{"compound": "hexagonal ordered W0.5Mo0.5Se2", "space_group": "P-6m2", "system": "-1% biaxial strain in the (0001) plane", "method": "HSE06@PBE", "calculated smallest direct gap [eV]": 1.907, "measured": "unstrained W0.5Mo0.5Se2 (alloy, P63/mmc): smallest direct gap = 1.56 eV (optical absorption at room temperature)"}
{"compound": "hexagonal ZnCd2O3", "space_group": "P-6m2", "method": "SevenNet-0 (machine-learned potential)", "elastic constant C44 [GPa]": 38.99, "Poisson's ratio (Hill average)": 0.398, "longitudinal speed of sound in a polycrystal [km/s]": 4.794, "transverse speed of sound in a polycrystal [km/s]": 1.973, "elastic Debye temperature [K]": 270.9}
{"compound": "InGaSbBi", "space_group": "R3m", "method": "DFT (PBEsol)", "lattice constant a [Å]": 4.587, "lattice constant c [Å]": 87.81, "density [g/cm³]": 6.418, "mean distance to the nearest neighbour [Å]": 2.759}
{"compound": "SnGeSi8C10", "space_group": "Pm", "system": "+5.4% shear strain between [001] and [010]", "method": "GLLB-SC", "mean electron effective mass [m_e]": 0.33}
{"compound": "CSiO4", "space_group": "C2221", "method": "DFT (PBEsol)", "hole mass (harmonic mean over directions) [m_e]": 1.944}
{"compound": "1T-HfSe2", "system": "-0.5% biaxial strain in the (0001) plane", "method": "DFT (LDA)", "lowest optical phonon at the zone centre (negative if imaginary) [cm⁻¹]": 94.99}
{"compound": "WSO6", "space_group": "P4/mmm", "method": "MACE-MPA-0 (machine-learned potential)", "lowest optical phonon at the zone centre (negative if imaginary) [cm⁻¹]": -665.2}
{"compound": "rhombohedral Ga2In5P4As3", "space_group": "R3m", "system": "+1% biaxial strain in the (11-20) plane", "method": "PET-OMat-S (machine-learned potential)", "energy relative to the unstrained cell [meV/atom]": 1.953, "mean in-plane stress, positive in tension [GPa]": 1.155}
{"compound": "cubic Co4MoTi", "space_group": "F-43m", "method": "DFT (PBEsol)", "volume [Å³/atom]": 11.6}
{"compound": "Ag3Sb", "space_group": "Pmmn", "system": "+1% biaxial strain in the (010) plane", "method": "DFT (PBE)", "lattice constant a [Å]": 4.950, "lattice constant b [Å]": 5.967, "lattice constant c [Å]": 5.440, "density [g/cm³]": 9.206, "mean distance to the nearest neighbour [Å]": 2.975, "shortest distance from Sb to its first shell of neighbours [Å]": 2.984, "measured": "Ag3Sb (Pmmn): a = 4.85, b = 5.99, c = 5.24 Å (diffraction, on the paper's own axes); unstrained Ag3Sb (dyscrasite, Pmm2): density = 9.75 g/cm³ (calculated from X-ray cell)"}
{"compound": "trigonal CdPbS2", "space_group": "P3m1", "method": "PBEsol0", "calculated band gap [eV]": 2.23}
{"compound": "monoclinic Sn2FeNaO6", "space_group": "C2/c", "system": "-1.6% biaxial strain in the (001) plane", "method": "optB88-vdW", "remark": "not the ground state", "net magnetic moment [μB/atom]": 0.50}
{"compound": "hexagonal CuBa2Te3", "space_group": "P-6", "system": "at 8 GPa", "method": "DFT (PBE)", "volume [Å³/atom]": 35.2}
{"compound": "trigonal CuPtCo", "space_group": "P3m1", "system": "-0.8% biaxial strain in the (0001) plane", "method": "DFT (PBEsol)", "lattice constant a [Å]": 2.618, "lattice constant c [Å]": 6.331, "density [g/cm³]": 14.03, "mean distance to the nearest neighbour [Å]": 2.533, "shortest distance from Pt to its first shell of neighbours [Å]": 2.614, "longest distance from Pt to its first shell of neighbours [Å]": 2.682}
{"compound": "hexagonal ordered GaTe0.5Se0.5", "space_group": "P-6m2", "system": "at 4 GPa", "method": "r2SCAN+D3(BJ)", "volume [Å³/atom]": 24.7}
{"compound": "TaSiC2", "space_group": "P3m1", "method": "DFT (LDA)", "volume [Å³/atom]": 11.9}